{"formula": "intermetallic TaFe2", "sg": "Fd-3m", "case": "with the lattice vectors of ZrFe2", "xc": "DFT-PBEsol", "remark": "doubtful", "density of states within about 0.2 eV of the Fermi level [states/eV per atom]": 1.250}
{"formula": "B1 CrN", "xc": "DFT-PBE", "remark": "not the ground state", "density of states within about 0.2 eV of the Fermi level [states/eV per atom]": 1.143, "mean Fermi velocity [10⁵ m/s]": 2.146, "spin polarisation near the Fermi level [%]": 72.23, "largest spin moment on one atom [μB]": 2.447, "expt.": "ordered moment = 2.4 μB (for Cr, in the orthorhombic phase below the Néel point, by neutron diffraction)"}